Simulation summary

According to hybrid DFT (HSE06), tetragonal tellurium dioxide (space group #96) has a computed smallest direct gap of 4.258 eV. In experiments on TeO2 (P43212), the smallest direct gap is 3.79 eV (alpha-TeO2 (paratellurite), powder, diffuse reflectance spectroscopy).

At the MACE-MPA-0 (machine-learned potential) level, the (010) facet of orthorhombic molybdenum diphosphide (space group #36) (thickness t = 22.3 Å) shows a surface energy of 1.3 J/m2.

At the PW91 level, the (0001) facet of hexagonal intermetallic Mo3Sn (space group #194) (thickness t = 7.0 Å) (remark: doubtful: it includes the strain energy of another functional's geometry) shows a surface energy of 1.3 J/m2.

At the PET-MAD-S 1.6 (machine-learned potential) level, the (110) surface of Na2BrF (space group P4/mmm) (8.4 Å film) shows a surface energy of 0.0 J/m2.